the Al-W-Mo compound Al2WMo (C2/m, No. 12) was studied in r2SCAN meta-GGA, where its theoretical energy band gap equals 0.00 eV.

Within r2SCAN meta-GGA, La4PdZnO8 (C2/m) is found to have a theoretical energy band gap of 0.55 eV.

HfSi2O6 (C222, No. 21) was studied in HSE06@PBE, where its theoretical energy band gap equals 6.64 eV.

Rb4PtPdC4 (P-3m1) (+3% biaxial strain in the (0001) plane, other dimensions held) was studied in PBE0@PBE, where its theoretical energy band gap equals 2.91 eV.

Within DFT (PBEsol), the Ir-Cu-Al compound IrCu2Al6 (P2/m, No. 10) (pressurized to 12 GPa) is found to have a theoretical energy band gap of 0.00 eV.

rhenium platinum antimonide (RePtSb) (F-43m, No. 216) (lattice parameters set to MnPtSb values) was studied in AM05, where its theoretical energy band gap equals 0.00 eV.

Within DFT (PBEsol), Mg4PbSiO8 (F-43m, No. 216) ((111) in-plane biaxial strain of +3%) is found to have a theoretical energy band gap of 1.40 eV.

Within DFT-LDA, naquite (FeSi) (remark: doubtful: the gap is so narrow that the bands may be crossed or inverted) is found to have a theoretical energy band gap of 0.12 eV. Measurements on FeSi (P213) find a band gap of 0.07 eV (cubic B20, single crystal, infrared reflectivity).